GGA-PBEsol gives Li2CP2 (I4/mmm) (remark: doubtful) an electron effective mass of 0.30 mₑ. Experimentally, Re (P63/mmc) has a volume of 14.71 Å³/atom (diffraction). rev-vdW-DF2 gives Re (Fm-3m) a V/N of 14.8 Å³/atom. GGA-PBEsol predicts that CaMg2Bi2 (P-3m1) (at 1 GPa) (remark: without LO-TO splitting) has a highest phonon wavenumber at q = 0 (without LO–TO splitting) of 239 cm⁻¹. HSEsol predicts that thortveitite-type indium disilicate has a computed electronic band gap of 4.59 eV. r²SCAN predicts that AlB2-type lutetium diboride (P6/mmm, hexagonal) has a density of states N(E) averaged over approximately EF ± 0.2 eV of 0.261 states/eV per atom, a Fermi-surface average of vF of 7.274 10⁵ m/s, an intraband plasma frequency ωp (isotropic average) of 5.829 eV, an ωp (basal plane) of 5.910 eV, an ωp ∥ c of 5.664 eV and an orientation-averaged ρλ product of 11.02 10⁻¹⁶ Ω m². DFT-LDA gives L12 TaIr3 (Pm-3m) a density of states N(E) averaged over approximately EF ± 0.4 eV of 0.386 states/eV per atom. Experiment gives LaAg (Pm-3m) a volume of 26.58 Å³/atom (diffraction). GGA-PBEsol predicts that LaAg (R-3m, rhombohedral) has a V/N of 26.4 Å³/atom. Experiment gives KMgSb (P4/nmm) a = 4.812, c = 8.202 Å. GGA-PBEsol predicts that KMgSb (P4/nmm, tetragonal) has an a-axis length of 4.781 angstrom, a lattice parameter c of 8.219 angstrom, a density ρ of 3.274 g cm⁻³, an avg. NN distance rNN of 3.141 angstrom and an avg. distance from K to its 13 NNs of 3.824 angstrom.